Formula; Space group; System; Functional; Remark; Result; measured
tetragonal TiHgCu2S4; #121; uniaxial [100] strain of +2.25%; PBE0; -; calculated lowest direct bandgap 2.153 eV; -
AgCd2InS4; I-42m; -; PET-MAD-S 1.6+D3(BJ) (machine-learned potential); -; bulk modulus K 60 GPa; -
monoclinic PtCo3Fe; #11; -1.5% (001) biaxial strain; HSE06; -; calculated electronic band gap 0.00 eV; -
monoclinic In4PAsBiSb; #6; -; PET-MAD-S 1.6 (machine-learned potential); -; bulk modulus K 47 GPa; -
trigonal PtCsO6I; #149; -; PBEsol; -; CBM effective mass 1.39 mₑ; -
Fe2AlB2; Cmmm; +3.6% uniaxial strain along [100], other dimensions held; PBEsol; -; "electronic density of states near the Fermi level (within about 0.2 eV) 0.502 states/eV per atom; spin polarisation near the Fermi level -13.21 %; largest local magnetic moment (spin contribution) 1.248 Bohr magnetons; strain energy per atom 14.37 meV atom⁻¹; uniaxial stress (+ tensile, − compressive) 14.10 GPa"; unstrained Fe2AlB2 (Cmmm): ordered moment = 1.22 μB (for Fe, 5 K, SQUID saturation magnetization per Fe atom)
Ba2CaSe3; P-3m1; -; HSE06; -; ΔE_f -2.24 eV/atom; -
orthorhombic carbon tetrabromide; #43; -; DD-PBE0; -; calculated electronic band gap 5.13 eV; -
Pb5SnTe6; C2/m; -; MACE-MPA-0 (machine-learned potential); -; ΔE_f -0.41 eV/atom; -
orthorhombic perovskite VCaO3; -; -; HSE06; -; ΔE_f -2.77 eV/atom; -
monoclinic BiAg3Se4; #7; -; PBEsol; -; ΔE_f -0.01 eV/atom; -
Sc3SbSe2Te4; Pm; -; r²SCAN+D3(BJ); -; ΔE_f -1.24 eV/atom; -
rhombohedral BiAlMg2O6; #146; -; HSE06; -; calculated electronic band gap 2.92 eV; -
tetragonal zinc diarsenide; #98; -; r²SCAN+D4; doubtful: it includes the strain energy of another functional's geometry; ΔE_f -0.14 eV/atom; ZnAs2 (P21/c): formation enthalpy = -0.11 eV/atom (298 K)
tetragonal GaBN2; #115; +2% [110] uniaxial strain, lateral dimensions fixed; SCAN; doubtful: the result may have an error that comes from the set-up or the analysis; orientationally averaged effective hole mass (harmonic average) 0.545 mₑ; -
Cs3NbO4; Imm2; +0.75% biaxial strain in the (001) plane; HSE06; -; "calculated lowest direct bandgap 4.759 eV; strain energy per atom 0.222 meV atom⁻¹; direction-averaged in-plane stress σ_ip (positive for tension) 0.302 GPa"; -